Calculated properties

| Crystal | Space group | System | Theory | Remark | Result | lab value |
|---|---|---|---|---|---|---|
| ordered Hf0.25Zr0.5Ti0.25O2 | P2 | - | DFT-PBE | doubtful | directional harmonic mean hole mass ⟨1/m_h*⟩⁻¹ 2.982 m_e | - |
| ordered TiPtSi0.5Ge0.5 | P-4m2 | +1.6% biaxial (001) strain at constant perpendicular cell length | DFT-PBE | - | directional harmonic mean hole mass ⟨1/m_h*⟩⁻¹ 0.682 m_e; energy relative to the unstrained structure 8.905 meV/atom; average in-plane stress (tensile positive) 5.092 GPa | - |
| CdInGaSe4 | I-4 | -4.5% (110) biaxial strain | DFT-PBE | - | average volume per atom 26.6 Å³/atom | - |
| WHf3S4Te4 | P3m1 | - | DFT-HSE06 | - | calculated band gap 0.00 eV | - |
| HgGaSSe | - | sheet | DFT-PBEsol | doubtful | electron work function 5.12 eV | - |
| ordered AlP0.8Sb0.2 | Imm2 | - | DFT-PBE | - | directional harmonic mean hole mass ⟨1/m_h*⟩⁻¹ 0.347 m_e | - |
| VCuNi | Imm2 | - | DFT-PBE | - | average volume per atom 11.9 Å³/atom | - |
| CrNiAs | P-62m | +2.25% shear, axes [11-20] and [1-100] | DFT-r2SCAN | - | net magnetic moment μ 1.04 μB/atom | CrNiAs (P-62m): net moment 0.37 μB/atom (at 4.2 K, from magnetisation, by an Arrott plot, on a polycrystal) |